Simulation summary

hybrid DFT (HSE06) run on orthorhombic TlK₂PO₄ (Imm2) (remark: doubtful) finished: electron effective mass m* = 0.98 m_e
DFT (PBEsol) run on monoclinic intermetallic HfTi₃Co₂Au₂ (Cm), at a pressure of 5 GPa finished: average volume per atom = 14.9 Å³ per atom
DFT (PBEsol) run on tetragonal sodium niobate (P4mm) finished: theoretical VBM–CBM gap = 1.70 eV; vs expt.: NaNbO3 (Pbcm): band gap = 3.48 eV
TM run on monoclinic intermetallic Co₃PtAl₂ (Cm) finished: theoretical VBM–CBM gap = 0.00 eV
DFT (PBEsol) run on cubic iridium germanide (IrGe) (P2₁3) finished: heat of formation = -0.21 eV per atom; vs expt.: IrGe (Pnma): formation enthalpy = -66.21 kJ/mol (direct synthesis calorimetry)
DFT-LDA run on monoclinic tin platinum selenide (SnPt₂Se₆) (C2/m) finished: theoretical direct band gap = 0.957 eV
r²SCAN+D3(BJ) run on C18H10Cl2O2S2 (P-1), -2.4% uniaxial strain along [100] finished: maximum first-shell H–neighbour separation r_max = 1.091 Å
hybrid DFT (HSE06) run on monoclinic SiAsS₃ (C2/m) finished: theoretical direct band gap = 2.438 eV, median photon energy hν for optical transitions = 4.987 eV
PET-MAD-S 1.6 (machine-learned potential) run on orthorhombic In₄N₂PSb (Amm2) finished: heat of formation = 0.05 eV per atom
hybrid DFT (HSE06) run on trigonal CdHg₂SeTe₂ (P3m1) finished: theoretical direct band gap = 0.169 eV
r²SCAN+D3(BJ) run on tetragonal pentaerythritol (C₅H₁₂O₄), at a pressure of 4 GPa finished: average volume per atom = 6.4 Å³ per atom; vs expt.: C5H12O4 (I-4) at ambient pressure: volume = 7.49 Å³/atom (15 K, diffraction)
DFT (PBEsol) run on tetragonal intermetallic GdNb₂Al₄ (I4/mmm) finished: density of states within about 0.2 eV of the Fermi energy = 0.665 states/eV per atom, near-E_F spin polarization = -13.77 %, largest single-site spin moment (m_max) = 7.025 Bohr magnetons
DFT (PBEsol) run on rhombohedral intermetallic FeCoPt₅ (R3m), ε_[0001] = +0.5%, uniaxial finished: density of states within about 0.2 eV of the Fermi energy = 1.008 states/eV per atom, near-E_F spin polarization = -22.06 %, largest single-site spin moment (m_max) = 2.923 Bohr magnetons, strain energy per atom = 0.272 meV atom⁻¹, stress along the uniaxial loading direction (positive for tension) = 1.530 GPa
DFT (r2SCAN) run on orthorhombic copper mercury tin sulfide (Cu₂HgSnS₄) (Aem2) finished: average volume per atom = 21.6 Å³ per atom
hybrid DFT (HSE06) run on UNi2Sn (Fm-3m) finished: density of states within about 0.2 eV of the Fermi energy = 0.314 states/eV per atom, Fermi velocity averaged over the Fermi surface = 2.796 10⁵ m/s, isotropic shear modulus μ (Hill approximation) = 50.71 GPa, aggregate Young's modulus Y (VRH) = 134.8 GPa, C11 = 212.1 GPa, C12 = 91.09 GPa
DFT-LDA run on Pd5Mn2Sb (I4/mmm) finished: density of states within about 0.2 eV of the Fermi energy = 0.454 states/eV per atom, largest single-site spin moment (m_max) = 3.552 Bohr magnetons
hybrid DFT (HSE06) run on cubic intermetallic ErAuZn₄ (F4̄3m) finished: density of states within about 0.2 eV of the Fermi energy = 0.418 states/eV per atom, near-E_F spin polarization = -3.61 %, largest single-site spin moment (m_max) = 3.059 Bohr magnetons
hybrid DFT (HSE06) run on Ga3PAsSb (P3m1), P3m1 order with 17% unlike pairs (remark: doubtful: it includes the strain energy of another functional's geometry) finished: relative energy taking the P3m1 atomic ordering with 33% unlike-species pairs as zero = -0.643 meV atom⁻¹
SevenNet-0 (machine-learned potential) run on monoclinic intermetallic CrRu₂Rh₆ (C2/m) finished: isotropic shear modulus μ (Hill approximation) = 55.68 GPa, aggregate Young's modulus Y (VRH) = 155.1 GPa, VRH Poisson's ratio = 0.393, polycrystalline longitudinal sound velocity = 5.251 km s⁻¹, polycrystalline transverse sound velocity = 2.204 km s⁻¹, elastic-constant Debye temperature T_D = 307.7 K
optB88-vdW run on orthorhombic zirconium palladium silicide (Zr₂PdSi₂) (Immm) finished: density of states within about 0.2 eV of the Fermi energy = 0.676 states/eV per atom
r²SCAN+D3(BJ) run on hexagonal Te₂Se (P6₃mc), Cmc21 symmetry before relaxation finished: heat of formation = 0.04 eV per atom
mTASK run on trigonal Ce₂S₂Te (P3̄m1), lattice fixed to that of Lu₂S₂Te finished: net spin moment = 0.40 μB/atom
hybrid DFT (HSE06) run on orthorhombic intermetallic Sn₄Co₂PdNi (Amm2) finished: density of states within about 0.2 eV of the Fermi energy = 0.394 states/eV per atom
DFT (r2SCAN) run on MgBeZn4S6 (Cm), -1% uniaxial strain along [100] finished: electron effective mass m* = 0.25 m_e